DFT-LDA gives the neutral fluorine vacancy in CuKF3 (space group #221) (40-atom cell) a mean density of states in a window of roughly ±0.4 eV centred on EF of 0.329 states/eV per atom.
HSE06 hybrid DFT gives SnKBr3 (space group #63) (remark: doubtful: it includes the strain energy of another functional's geometry) an E_form of -1.3 eV/atom.
rev-vdW-DF2 predicts that a neutral In vacancy (site 4 of 7) in In7As5Sb2 (space group Cm) (42-atom cell, from the pure elements) (remark: doubtful: it includes the strain energy of another functional's geometry) has a defect formation energy of 1.0 eV.
HSE06 hybrid DFT predicts that Sb substituting for P in RbPS3 (space group Immm) (1 in 8) (remark: doubtful: it includes the strain energy of another functional's geometry) has a ΔE_sub of 1.3 eV.
DFT (PBEsol) predicts that Co5FeB2 (space group #4) has a mean density of states in a window of roughly ±0.4 eV centred on EF of 1.005 states/eV per atom, an electron spin polarization in an energy window around EF of -45.21 %, a largest local magnetic moment (spin contribution) of 2.058 μB and an energy relative to the composition-weighted average of Fe3B and Co3B in their Pnma forms of -5.153 meV atom⁻¹.
PBEsol+DMFT predicts that Ni4SrP2 (space group #136) has a largest local d moment surviving at long times in the paramagnet of 0.106 μB, a maximum short-time (τ = 0) d-shell moment of 1.001 μB and a QP mass enhancement of 1.445.
r2SCAN meta-GGA predicts that neutral arsenic on the gallium site (site 2 of 7) in Ga7As5Sb2 (space group #8) (42-atom cell) has an average outward relaxation of the first-neighbor shell around the defect of 0.126 Å and a greatest distance moved by any host atom of 0.154 Å.
DFT (PBEsol) gives the (100) Sn4PbSe5 surface (space group #12) (18.3 Å film) (remark: doubtful: the cells may differ in a second way, such as a distortion that only some of them made, so their differences needn't come from the stated change) a conduction band minimum below the vacuum level of 4.4 eV.
HSE06 hybrid DFT gives CdZn2S3 (space group P31m) a calculated smallest valence-to-conduction band gap at the same k-point of 2.769 eV.
optB86b-vdW predicts that the (101) surface of NiBi4 (space group P4/nbm) (9.0 Å film) (remark: doubtful: it includes the strain energy of another functional's geometry) has a surface energy γ of 0.5 J/m².
As measured, FeCo2Si (Fm-3m) has an ordered moment of 2.6 μB (L2_1 full Heusler, for Fe, 300 K, XMCD at L2). DFT (PBEsol) gives Heusler FeCo2Si a mean density of states in a window of roughly ±0.4 eV centred on EF of 1.119 states/eV per atom, an electron spin polarization in an energy window around EF of -66.83 % and a largest local magnetic moment (spin contribution) of 2.723 μB.
HSE06 hybrid DFT predicts that a neutral P vacancy (next to 3 Ga and 1 In) in InGa2P2Sb (space group Cm) (36-atom cell, from the pure elements) (remark: doubtful: it includes the strain energy of another functional's geometry) has a defect formation energy of 3.2 eV.
r2SCAN+D3(BJ) predicts that a neutral Hf interstitial in HfZrS3Te (space group P2/m) (24-atom cell) has a calculated HOMO-LUMO energy gap ΔEHL of 0.000 eV.
rev-vdW-DF2 predicts that a phosphorus atom occupying a selenium lattice site (site 2 of 4) in Mo3NbSe8 (space group #187) (1 in 24) has a mean density of states in a window of roughly ±0.4 eV centred on EF of 0.349 states/eV per atom.
r2SCAN meta-GGA predicts that neutral ruthenium on the hafnium site in Ru3HfSc2 (space group #164) (36-atom cell) has a mean density of states in a window of roughly ±0.4 eV centred on EF of 0.604 states/eV per atom.
r2SCAN meta-GGA gives a neutral Au-on-Ti antisite in TiPd4Au3 (space group I4/mmm) (32-atom cell) an average outward relaxation of the first-neighbor shell around the defect of 0.059 Å and a greatest distance moved by any host atom of 0.078 Å.
r2SCAN meta-GGA gives a tin atom occupying a gallium lattice site (site 2 of 6) in Ga3P2As (space group #156) (1 in 24) a ΔE_sub of 1.9 eV.
DFT (PBEsol) gives Sr6AlGa3As8 (space group P1) a cell volume per atom of 26 Å^3/atom.
optPBE-vdW predicts that the (001) Rb4OBr2 surface (space group #139) (8.5 Å film) has a valence band maximum below the vacuum level of 2.6 eV.
DFT (PBEsol) predicts that Zn4Ba8N4SbAs2P (space group #8) has an E_form of -0.8 eV/atom.
r2SCAN+rVV10 predicts that Ni3Pd3Fe2Mn (space group #155) has a magnetic moment of 1.4 μB per atom.
vdW-DF-cx gives RhPO5 (space group #15) a mean density of states in a window of roughly ±0.4 eV centred on EF of 0.540 states/eV per atom and a largest local magnetic moment (spin contribution) of 0.001 μB.
As measured, Si (Fd-3m) has a volume of 20.02 Å³/atom (300 K, diffraction). PET-MAD-S 1.6 (machine-learned potential) gives hexagonal diamond Si (space group #194) a cell volume per atom of 20 Å^3/atom.
DFT (PBEsol) gives Al substituting for Co (site 2 of 3) in RhCo6 (space group I4/mmm) (1 in 30) a cell parameter a of 2.527 Å, a c lattice constant of 24.18 Å, an average of the 12 shortest interatomic distances from the doping site of 2.524 Å and a relative variation of the volume per atom of 0.551 %.